Calculations on the (010) surface of MnSbS2Cl in Pnma (3.8 Å film) with DFT (r2SCAN) (remark: not the ground state) yield a conduction band minimum below the vacuum level of 3.9 eV.
With DFT (r2SCAN), we obtain for a Ge atom occupying a Fe lattice site in LiLa$_{2}$FeO$_{6}$ in R$\bar{3}$ (1 in 4) (remark: not the ground state) an a-axis length of 5.472 Å, a c of 13.09 Å, a doped-site bond distance d$_{avg}$, averaged over the 6 nearest neighbours of 1.886 Å and a relative variation of the volume per atom of 0.894 %.
With PBEsol+DMFT, we obtain for a MgMnP(1 0 0) slab in P4/nmm (7.4 Å film) a largest long-lived d-shell local moment in the paramagnetic state of 3.085 μB and a largest equal-time local magnetic moment of any d shell of 3.312 μB.
Calculations on a Te atom occupying a Cl lattice site in a sheet of MnSn$_{2}$O$_{2}$Cl$_{2}$ (1 in 10) with DFT-PBEsol (remark: not the ground state; doubtful) yield a vacuum work function of 4.5 eV.
Calculations on BaPd$_{2}$SnSb in P4/nmm with PET-MAD-S 1.6 (machine-learned potential) yield a formation energy of -0.8 eV per atom.
With PET-OMat-S (machine-learned potential), we obtain for Ti$_{2}$MoCo$_{2}$IrSi$_{3}$ in Pm a bulk modulus K of 205 GPa.
With DFT-PBEsol, we obtain for SmCu2Si2 in C2/m an electronic DOS in a window of about ±0.4 eV centered on the Fermi energy of 1.655 states/eV per atom and a highest spin moment of any atom of 5.458 μB.
With SevenNet-l3i5 (machine-learned potential), we obtain for Ga12Al6O2N13As3 in P3 (far pair) (remark: doubtful: the cells may differ in a second way, such as a distortion that only some of them made, so their differences needn't come from the stated change) a pair association energy (negative favors association) of -0.397 eV.
Calculations on the (101) surface of LaTeSe2O in P4/nmm (7.9 Å film) with DFT (r2SCAN) yield a mean nearest-neighbour distance of 2.494 Å, a distance between the top and bottom atomic planes of the slab of 6.398 Å and a min. internuclear distance of 2.203 Å.
Calculations on an Au atom occupying a Pd lattice site (6-fold site) in MgPd$_{3}$O$_{6}$ in Cmmm (1 in 12) with DFT-PBEsol (remark: doubtful) yield a substitution energy of 1.9 eV.
Calculations on Co2PdNi6 in C2/m with EAM (force field) yield a frequency of the lowest Γ-point optical mode (negative values denote imaginary frequencies) of 103.5 cm-1.
Calculations on a LaAg$_{2}$SnGe(1 0 0) slab in I4mm (6.6 Å film) with PET-OMAD-S (machine-learned potential) yield a specific surface energy of 1.0 J m⁻².
With OFR2, we obtain for chalcopyrite ZnSiAs$_{2}$ a calculated width of the largest electronic gap close to E$_{F}$ of 1.264 eV and a calculated energy separation between the highest filled and lowest empty states of 1.264 eV. Experimentally, ZnSiAs2 (I-42d) has a band gap of 1.74 eV (experimental pseudodirect gap quoted from Landolt-Börnstein).
Calculations on a CaNi$_{4}$Sn$_{2}$(1 0 1) slab in I4/mcm (13.6 Å film) with DFT (r2SCAN) yield a mean nearest-neighbour distance of 2.531 Å, a distance between the top and bottom atomic planes of the slab of 12.76 Å and a min. internuclear distance of 2.303 Å.
Calculations on an ordered Ga$_{0.2}$Al$_{0.8}$N(1 1 0) slab in I4/m (4.6 Å film) with DFT-PBEsol yield a conduction band minimum below the vacuum level of 3.8 eV.
With r2SCAN+rVV10, we obtain for Y4IrSi7 in Cmcm (far pair) (remark: doubtful) an electronic DOS in a window of about ±0.4 eV centered on the Fermi energy of 0.324 states/eV per atom.
With rVV10, we obtain for an isolated sheet of In$_{2}$Te$_{5}$(II) (3 layers) a directional harmonic mean hole mass ⟨1/m$_{h}$*⟩⁻¹ of 0.475 m_0.
Calculations on an As atom occupying a Ge lattice site (site 1 of 3) in Si$_{8}$C$_{5}$Ge$_{3}$ in Cm (1 in 6) with BEEF-vdW (remark: doubtful: it includes the strain energy of another functional's geometry) yield a substitution energy of 0.1 eV.
With DFT (LDA), we obtain for CaIn$_{6}$Sn in P4/mmm (remark: doubtful) an electronic DOS in a window of about ±0.4 eV centered on the Fermi energy of 0.433 states/eV per atom.
With DFT-PBEsol, we obtain for Y2ZnAl in P4/mmm (remark: without LO-TO splitting) a highest Γ-point phonon frequency of 238 cm-1.
With hybrid DFT (HSE06), we obtain for LiAg3Cu2P2S8 in C2 a formation energy of -0.4 eV per atom.
With HSEsol, we obtain for an IrSiTe(1 0 0) slab in P2$_{1}$/c (11.5 Å film) a calculated bandgap energy of 0.7 eV.
Calculations on a neutral vacant Sr site in BaSr$_{2}$S$_{3}$ in P$\bar{3}$m1 (24-atom cell, from the pure elements) with SCAN+rVV10 (remark: doubtful: it includes the strain energy of another functional's geometry) yield an energy of formation of 8.4 eV.
Calculations on Na$_{4}$InBr$_{5}$ in I4/m with SevenNet-l3i5 (machine-learned potential) yield a volume per atom of 30 A^3/atom.
With DFT-PBEsol, we obtain for Ti$_{8}$Ta$_{4}$Co$_{3}$Ni in I4/mmm a volume per atom of 15 A^3/atom.
With mBEEF, we obtain for NbW$_{3}$Se$_{7}$Te in P3m1 an electronic DOS in a window of about ±0.4 eV centered on the Fermi energy of 0.294 states/eV per atom.
Calculations on an In atom occupying a Mg lattice site in MgY$_{2}$Rh in P4/mmm (1 in 8) with optPBE-vdW (remark: doubtful: it includes the strain energy of another functional's geometry) yield a substitution energy of -1.0 eV.
With DFT (r2SCAN), we obtain for Cu$_{2}$Sb$_{2}$Se$_{5}$ in C2/m an electronic DOS in a window of about ±0.2 eV centered on the Fermi energy of 0.531 states/eV per atom.
With DFT (r2SCAN), we obtain for Cd$_{4}$Zn$_{6}$SeS$_{3}$Te$_{6}$ in Cm an electron band mass of 0.12 m_0.
Calculations on the (001) surface of AlVO4 in C2/m (18.1 Å film) with hybrid DFT (HSE06) yield a conduction band minimum below the vacuum level of 4.6 eV.
Calculations on Ni$_{2}$Rh$_{2}$Pd in Immm with hybrid DFT (HSE06) (remark: doubtful: the cell isn't fully relaxed) yield a volume per atom of 14 A^3/atom.
Calculations on the (110) surface of CrTaC2 in P4/mmm (10.8 Å film) with hybrid DFT (HSE06) yield a net magnetic moment μ of 0.6 μB per atom.